Formula & Space group & Method & Shear modulus [GPa] & Young's modulus [GPa] & Poisson ratio & Density [g/cm³] & Hydrostatic bulk modulus [GPa] & Universal anisotropy index & observed \\
\hline
La2RuPN & P4/nmm & DFT (r2SCAN) & 52.1 & 133 & 0.28 & 7.07 & 98.0 & 0.70 & - \\
Ti$_4$MoC$_4$N & R-3m, rhombohedral & DFT (r2SCAN) & 208 & 503 & 0.21 & 5.79 & 289 & 0.03 & - \\
CaBi$_2$SnO$_6$ & R3, rhombohedral & DFT (r2SCAN) & 24.0 & 65.3 & 0.36 & 7.53 & 72.9 & 4.5 & - \\
LaSbS$_3$ & P2$_1$/c, monoclinic & r2SCAN+rVV10 & 17.2 & 43.3 & 0.26 & 4.61 & 27.0 & 1.0 & - \\
MgCuGa$_5$ & P4/mmm, tetragonal & DFT (r2SCAN) & 9.2 & 26.3 & 0.44 & 6.07 & 69.1 & 3.5 & - \\
rock-salt AgCl & Fm-3m, cubic & DFT (r2SCAN) & 8.4 & 23.8 & 0.42 & 5.58 & 50.5 & 1.2 & shear modulus 8.1 GPa (rock salt, 300 K, Hill average of single-crystal constants, ultrasonic pulse), Young's modulus 20 GPa, Poisson's ratio 0.413 (rock salt, 300 K, Hill average of single-crystal constants, ultrasonic pulse), density 5.56 g/cm³ (cerargyrite, given as specific gravity), bulk modulus 44 GPa \\
Lu$_2$Au & Pnma, orthorhombic & DFT (r2SCAN) & 33.5 & 88.3 & 0.32 & 12.5 & 79.3 & 0.49 & - \\
Ca2RhCu3Ga4 & P-4m2 & DFT (r2SCAN) & 39.5 & 103 & 0.30 & 6.25 & 86.6 & 0.29 & - \\
YTiMnGe$_2$ & I-4m2, tetragonal & DFT (r2SCAN) & 53.9 & 135 & 0.25 & 6.04 & 88.5 & 0.28 & - \\
FeRh$_3$ & I4/mmm, tetragonal & DFT (r2SCAN) & 123 & 315 & 0.28 & 11.2 & 244 & 0.69 & - \\
BaSr$_7$Mn$_2$Ti$_6$O$_{24}$ & Amm2, orthorhombic & r2SCAN+U & 118 & 291 & 0.23 & 5.38 & 181 & 0.03 & - \\
Ni$_7$(TeO$_3$)$_6$Cl$_2$ & R-3, rhombohedral & r2SCAN+U & 22.4 & 59.1 & 0.32 & 5.22 & 53.1 & 2.3 & - \\
Fe$_5$Ni$_6$Zn & Immm, orthorhombic & DFT (r2SCAN) & 77.7 & 205 & 0.32 & 8.54 & 187 & 1.1 & - \\
SnSeS & Pmn2$_1$, orthorhombic & r2SCAN+rVV10 & 21.0 & 52.0 & 0.24 & 5.12 & 23.8 & 4.6 & - \\
BaIn$_7$ & P4/mmm, tetragonal & DFT (r2SCAN) & 13.6 & 36.6 & 0.35 & 6.56 & 40.3 & 3.4 & - \\
Rb$_2$YbCdAs$_2$ & P-4m2, tetragonal & r2SCAN+rVV10 & 15.1 & 38.4 & 0.27 & 5.49 & 27.8 & 0.99 & - \\
TiNb$_2$O$_7$ & P1, triclinic & DFT (r2SCAN) & 66.8 & 177 & 0.32 & 4.30 & 167 & 0.66 & TiNb2O7 (monoclinic, C2/m): density 4.34 g/cm³ \\
SrZn(CN$_2$)$_2$ & Cmcm, orthorhombic & DFT (r2SCAN) & 18.1 & 50.1 & 0.39 & 3.38 & 61.6 & 7.1 & - \\
C10H10Br4MnN2 & C2/c & r2SCAN+rVV10 & 8.6 & 23.0 & 0.34 & 2.67 & 21.9 & 4.3 & - \\
Na$_2$Pr$_4$O$_2$Cl$_9$ & P2$_1$/m, monoclinic & DFT (r2SCAN) & 16.2 & 42.1 & 0.30 & 3.76 & 34.5 & 0.28 & - \\
Nb$_3$TeI$_4$Cl$_3$ & P3m1, trigonal & r2SCAN+rVV10 & 14.6 & 36.6 & 0.25 & 5.25 & 20.6 & 4.9 & - \\
Sr$_3$MgRh$_3$ & Cmcm, orthorhombic & DFT (r2SCAN) & 24.4 & 63.6 & 0.30 & 5.73 & 52.8 & 0.12 & - \\
LaPd$_2$Al$_3$ & P6/mmm, hexagonal & DFT (r2SCAN) & 56.8 & 146 & 0.28 & 6.44 & 113 & 0.03 & - \\
YIr$_2$P$_2$ & P4/nmm, tetragonal & DFT (r2SCAN) & 72.8 & 195 & 0.34 & 11.1 & 201 & 0.50 & - \\
Bi$_3$Sb$_2$ & Cm, monoclinic & r2SCAN+rVV10 & 20.4 & 51.7 & 0.26 & 8.58 & 33.1 & 2.5 & - \\
Ta3Mn8In & P3m1 & DFT (r2SCAN) & 96.5 & 221 & 0.15 & 10.6 & 104 & 0.04 & - \\
Co$_2$Ta$_9$Se$_6$ & P-62m, hexagonal & DFT (r2SCAN) & 56.3 & 146 & 0.29 & 11.4 & 117 & 0.13 & - \\
CoPt$_3$O$_8$ & R-3m, rhombohedral & r2SCAN+rVV10 & 52.2 & 131 & 0.26 & 9.42 & 53.9 & 9.6 & - \\
LaIrZn & Pnma, orthorhombic & DFT (r2SCAN) & 29.1 & 79.7 & 0.37 & 10.6 & 102 & 0.33 & - \\
Fe$_3$Ga & Immm, orthorhombic & DFT (r2SCAN) & 60.1 & 160 & 0.33 & 8.05 & 158 & 7.4 & - \\
BiMnAlO$_5$ & Pbam, orthorhombic & r2SCAN+U & 91.8 & 237 & 0.29 & 6.93 & 184 & 0.16 & - \\
Ca5GeSi2 & I4/mcm & DFT (r2SCAN) & 30.9 & 74.6 & 0.21 & 2.52 & 42.1 & 0.36 & - \\